Computed values

Compound	Space group	Case	Method	Result	experimental value
ordered In0.5Ga0.5O	R-3m, no. 166	-	r²SCAN	heat of formation -1.63 eV atom⁻¹	-
Y4Ga2O (yttrium gallium oxide)	P2_1/m, no. 11	(10-1) face	r²SCAN	E_vac − EF 3.54 eV	-
Sr2FeWO6 (strontium iron tungsten oxide)	P2_1/c, no. 14	-	r2SCAN+U	E_f(V_O) at the surface 4.95 eV	-
Sb1 Sn5 Te4	I4/mmm, no. 139	-	r2SCAN+rVV10	elongation of the equilibrium morphology 1; degree of flatness of the equilibrium particle shape 1.13; area fraction of the dominant facet family in the Wulff shape 26 %; average surface energy of the equilibrium crystal shape 0.385 J m⁻²; energy of formation for a particle 5 nanometres in size -0.118 eV atom⁻¹; sphericity of the equilibrium crystal shape 0.93	-
Ba2AgScO4 (barium silver scandium oxide)	P4/mmm, no. 123	gap: HSE06	the Bethe-Salpeter equation (on r2SCAN's bands)	lowest singlet exciton binding energy from the Bethe–Salpeter equation 0.592 eV; energy separation from S1 to the first bright excitonic state 75 meV; offset above S1 of the lowest singlet exciton that is not optically dark 75 meV; total oscillator strength f_tot of the first bright exciton 0.30 per nm³; oscillator strength f of the lowest-energy bright exciton, maximized over light polarization 0.9 per nm³; exciton singlet–triplet splitting 145.6 meV	-
NaSrBO3	P21/c	(111) surface	r²SCAN	E_surf 0.81 J m⁻²	-
LiPdGa2 intermetallic	Fm-3m, no. 225	-	r²SCAN	volume per atom 14.2 Å³/atom	volume = 13.87 Å³/atom (diffraction)
B2 Ni1 O6 Sn1	R-3, no. 148	-	HSE06	heat of formation -2.08 eV atom⁻¹	-